vdW-DF-cx predicts that TiCoAs (Pnma) has a near-Fermi-level density of states (DOS, window half-width ≈ 0.4 eV) of 0.583 states/eV per atom.
SCAN gives PbSiC2 (Amm2) a near-Fermi-level density of states (DOS, window half-width ≈ 0.4 eV) of 0.218 states/eV per atom.
PBEsol gives Cu3Nb2O8 (P-1) (remark: not the ground state) a near-Fermi-level density of states (DOS, window half-width ≈ 0.4 eV) of 0.295 states/eV per atom, a spin polarisation of the electronic states near the Fermi level of -8.60 % and a largest single-site spin moment (m_max) of 0.541 μ_B. In the lab, Cu3Nb2O8 (P-1) shows an ordered moment of 0.69 μB (triclinic, polar helicoidal magnetic phase, powder, for Cu, 1.6 K).
SOGGA11 gives hcp ruthenium metal (P6_3/mmc) a near-Fermi-level density of states (DOS, window half-width ≈ 0.4 eV) of 0.813 states/eV per atom.
r2SCAN predicts that a neutral N monovacancy in Cr3N2 (R-3c) (40-atom simulation cell) (remark: doubtful: the average over energy may be far from the value at the Fermi level itself, and can even change the other way) has a near-Fermi-level density of states (DOS, window half-width ≈ 0.4 eV) of 1.000 states/eV per atom.
PBEsol gives Sc2MoSi2 (P4/mbm) a near-Fermi-level density of states (DOS, window half-width ≈ 0.4 eV) of 0.610 states/eV per atom.
MS-B86bl gives a neutral Mg monovacancy (site 2 of 3) in SrMg6Al2 (P4/mmm) (72-atom simulation cell) a near-Fermi-level density of states (DOS, window half-width ≈ 0.4 eV) of 0.451 states/eV per atom.
SOGGA predicts that IrSn2 (Fm-3m) has a near-Fermi-level density of states (DOS, window half-width ≈ 0.4 eV) of 0.449 states/eV per atom.
LDA predicts that a neutral S self-interstitial in Ni6AgS8 (R-3) (30-atom simulation cell) has a near-Fermi-level density of states (DOS, window half-width ≈ 0.4 eV) of 0.579 states/eV per atom.
HSE06 predicts that a neutral Zr antisite on the Y site in Y2Zr2N3 (P-1) (35-atom simulation cell) has a near-Fermi-level density of states (DOS, window half-width ≈ 0.4 eV) of 0.291 states/eV per atom.
r2SCAN predicts that a neutral Ti antisite on the Co site (site 1 of 3) in Ti2WCo9 (R3m) (36-atom simulation cell) has a near-Fermi-level density of states (DOS, window half-width ≈ 0.4 eV) of 0.941 states/eV per atom.
LDA predicts that Y4SnN2S (P-6m2) has a near-Fermi-level density of states (DOS, window half-width ≈ 0.4 eV) of 0.332 states/eV per atom.
r2SCAN-L gives a neutral Sn antisite on the Ni site in Ni3InSnSe2 (R-3m) (28-atom simulation cell) a near-Fermi-level density of states (DOS, window half-width ≈ 0.4 eV) of 0.498 states/eV per atom.
r2SCAN predicts that LaAg2O4 (I4_1/a) has a near-Fermi-level density of states (DOS, window half-width ≈ 0.4 eV) of 0.459 states/eV per atom.
r2SCAN+SOC gives a substitutional In impurity at the Zn site in BaSr2Zn (C2/m) (substituted fraction x = 1/8) a near-Fermi-level density of states (DOS, window half-width ≈ 0.4 eV) of 0.958 states/eV per atom.
PBEsol gives Cu2FeGeSe4 (Fmm2) a near-Fermi-level density of states (DOS, window half-width ≈ 0.4 eV) of 0.391 states/eV per atom and a largest single-site spin moment (m_max) of 2.969 μ_B.
r2SCAN gives Pt2NiCuAl6 (P3m1) a near-Fermi-level density of states (DOS, window half-width ≈ 0.4 eV) of 0.195 states/eV per atom.
mBEEF gives Zr3RuLi2 (P4/mmm) a near-Fermi-level density of states (DOS, window half-width ≈ 0.4 eV) of 0.915 states/eV per atom.
r2SCAN gives a neutral Pt monovacancy (site 3 of 3) in RhPt5In2 (Pbam) (32-atom simulation cell) a near-Fermi-level density of states (DOS, window half-width ≈ 0.4 eV) of 0.744 states/eV per atom.
optB88-vdW predicts that a neutral Y self-interstitial in CaYSeS (R3m) (28-atom simulation cell) has a near-Fermi-level density of states (DOS, window half-width ≈ 0.4 eV) of 0.362 states/eV per atom.
BEEF-vdW gives a neutral Cu antisite on the Ta site (8-fold site) in Ta3Ru4Cu (Pmmm) (32-atom simulation cell) a near-Fermi-level density of states (DOS, window half-width ≈ 0.4 eV) of 0.507 states/eV per atom.
LDA gives a neutral Hf antisite on the vanadium site in Hf2VPtN (P4/mmm) (30-atom simulation cell) a near-Fermi-level density of states (DOS, window half-width ≈ 0.4 eV) of 0.695 states/eV per atom, a net magnetic moment of the simulation cell (spin only) of 0.071 μ_B and a largest single-site spin moment (m_max) of 0.778 μ_B.
HSE12s predicts that Nb2Cr3Mo (R-3m) has a near-Fermi-level density of states (DOS, window half-width ≈ 0.4 eV) of 0.643 states/eV per atom and an excess enthalpy over a mechanical mixture of Fd-3m NbCr2 and Fd-3m NbMo2 of 12.85 meV atom⁻¹.
LDA gives a neutral Te monovacancy (site 1 of 4) in VPt3Te8 (P-3m1) (36-atom simulation cell) a near-Fermi-level density of states (DOS, window half-width ≈ 0.4 eV) of 0.512 states/eV per atom, a spin polarisation of the electronic states near the Fermi level of 37.01 %, a net magnetic moment of the simulation cell (spin only) of 5.923 μ_B and a largest single-site spin moment (m_max) of 1.880 μ_B.
HSE06 predicts that Pt substituting for Pd (12-fold site) in Pd5AgSi (P4/mmm) (1 in 20) has a near-Fermi-level density of states (DOS, window half-width ≈ 0.4 eV) of 0.284 states/eV per atom.
MS-B86bl predicts that Ag substituting for Co in Heusler FeCo2Ge (Fm-3m) (1 in 16) has a near-Fermi-level density of states (DOS, window half-width ≈ 0.4 eV) of 0.531 states/eV per atom, a spin polarisation of the electronic states near the Fermi level of -39.35 %, a net magnetic moment of the simulation cell (spin only) of 45.94 μ_B and a largest single-site spin moment (m_max) of 3.050 μ_B.
LDA predicts that a substitutional Mn impurity at the Co site in ScCoTiSi2 (C2/m) (substituted fraction x = 1/6) has a near-Fermi-level density of states (DOS, window half-width ≈ 0.4 eV) of 0.690 states/eV per atom.
r2SCAN predicts that a neutral Pd monovacancy (site 4 of 4) in Cr2Pd9Sb (P4/mmm) (24-atom simulation cell) has a near-Fermi-level density of states (DOS, window half-width ≈ 0.4 eV) of 0.900 states/eV per atom, a spin polarisation of the electronic states near the Fermi level of 43.87 %, a net magnetic moment of the simulation cell (spin only) of 13.49 μ_B and a largest single-site spin moment (m_max) of 3.546 μ_B.
PBEsol predicts that a neutral Ru monovacancy in RuNiCu2Al4 (Amm2) (32-atom simulation cell) has a near-Fermi-level density of states (DOS, window half-width ≈ 0.4 eV) of 0.304 states/eV per atom.
HSE06+D3(BJ) gives TaPt3Se6Te2 (P3m1) (remark: doubtful: it relaxed to a cell whose proportions differ from the given one's by over 8%) a near-Fermi-level density of states (DOS, window half-width ≈ 0.4 eV) of 0.298 states/eV per atom.
PBEsol gives a substitutional Al impurity at the Si site in V5RuSi2 (P-4m2) (substituted fraction x = 1/8) a near-Fermi-level density of states (DOS, window half-width ≈ 0.4 eV) of 0.634 states/eV per atom.
PBEsol predicts that C substituting for O (site 1 of 4) in Ba2Nb5O9 (P4/mmm) (1 in 18) has a near-Fermi-level density of states (DOS, window half-width ≈ 0.4 eV) of 0.288 states/eV per atom.